{"compound": "tetragonal V-Pt compound VPt₈", "space_group": "I4/mmm", "system": "temp. 600 K", "method": "r2SCAN", "median free path of the heat carriers [nm]": 5.7, "median group speed of heat-conducting phonon modes [km s⁻¹]": 1.8, "median τph (heat carriers) [ps]": 2.7}
{"compound": "BeSnAsP", "space_group": "Cc", "method": "r2SCAN", "maximum e33 over all directions [C m⁻²]": 0.12, "effective d33 along the optimum direction [pC/N]": 0.8, "maximum shear piezoelectric coefficient d [pC/N]": 1.1, "magnitude of the hydrostatic piezoelectric strain constant [pC/N]": 0.7, "longitudinal g_max [mV m/N]": 7.5, "maximum thickness-mode electromechanical coupling coefficient k_t² [%]": 0.1}
{"compound": "orthorhombic strontium palladium phosphide (Sr₄Pd₅P₅)", "space_group": "Cmcm", "method": "PBEsol", "TCR at room temperature [% per K]": 0.37, "ρ(77 K) [micro-ohm cm]": 5.9, "lowest 8 nm nanowire resistivity among the three axes at room temperature [micro-ohm cm]": 32, "current-weighted electron mean free path at room temperature [nm]": 6.8, "Drude momentum relaxation time at room temperature [fs]": 12, "κel at room temperature from the Wiedemann–Franz relation [W m⁻¹ K⁻¹]": 18}
{"compound": "orthorhombic vanadium silicide (VSi₂)", "space_group": "Fddd", "method": "r2SCAN", "pressure coefficient dω/dp of the highest optical phonon [cm-1/GPa]": 3.5, "−d ln ω_max/d ln V": 1.33, "lowest mode gamma of vibrations at 50 cm-1 or higher": 0.86, "bulk modulus [GPa]": 180, "experimental value": "VSi2 (P6222): bulk modulus 167.2 GPa (single crystal, Hill average of measured single-crystal elastic constants)"}
{"compound": "orthorhombic VOCl", "space_group": "Pmmn", "system": "temp. 600 K", "method": "r2SCAN+U+rVV10", "median group speed of heat-carrying modes in the direction of best heat conduction [km s⁻¹]": 3.0, "median τ of heat-carrying phonons along the κ_max direction [ps]": 3.5}
{"compound": "monoclinic scandium selenide (Sc₂Se₃)", "space_group": "P2₁/m", "system": "temp. 600 K", "method": "r2SCAN+rVV10", "lattice thermal conductivity (kL) [W m⁻¹ K⁻¹]": 2.0, "isotopically pure lattice thermal conductivity [W m⁻¹ K⁻¹]": 2.1, "lattice thermal conductivity at a grain size of 100 nm [W m⁻¹ K⁻¹]": 1.6, "lattice thermal diffusivity [mm²/s]": 1.2, "isochoric heat capacity per unit volume [MJ/(m³ K)]": 1.68, "specific-heat-weighted anharmonic phonon linewidth in percent of frequency": 3.3}
{"compound": "tetragonal La-Mg-Ni compound La₂MgNi₂", "space_group": "P4/mbm", "method": "r2SCAN", "ωp (E ∥ a) [eV]": 3.1, "plasma energy along the c axis [eV]": 3.6}
{"compound": "Cs2LiAl3F12", "space_group": "R-3m", "system": "at 300 K", "method": "r2SCAN", "lattice contribution to the thermal conductivity parallel to a [W m⁻¹ K⁻¹]": 2.4, "lattice thermal conductivity κl in the b direction [W m⁻¹ K⁻¹]": 2.4, "lattice part of the thermal conductivity along c [W m⁻¹ K⁻¹]": 0.94}
{"compound": "CsAgF3", "space_group": "I4/mcm", "method": "r2SCAN", "volume [A^3/atom]": 17.9, "experimental value": "volume 17.94 Å³/atom (diffraction)"}
{"compound": "Sc3S", "space_group": "Cmcm", "method": "r2SCAN", "average on-site force constant of Sc [N/m]": 104, "average on-site force constant of S [N/m]": 103}
{"compound": "FeSi-type TcSi", "method": "r2SCAN", "Tc using a Morel–Anderson pseudopotential μ* of 0.10 [K]": 4.4, "Tc using a Morel–Anderson pseudopotential μ* of 0.16 [K]": 1.7}
{"compound": "tetragonal ordered Mg₀.₅Zn₀.₅SnAs₂", "space_group": "I4̄", "system": "temp. 300 K", "method": "r2SCAN+rVV10", "lattice contribution to the thermal conductivity parallel to a [W m⁻¹ K⁻¹]": 12, "lattice thermal conductivity κl in the b direction [W m⁻¹ K⁻¹]": 12, "lattice part of the thermal conductivity along c [W m⁻¹ K⁻¹]": 12}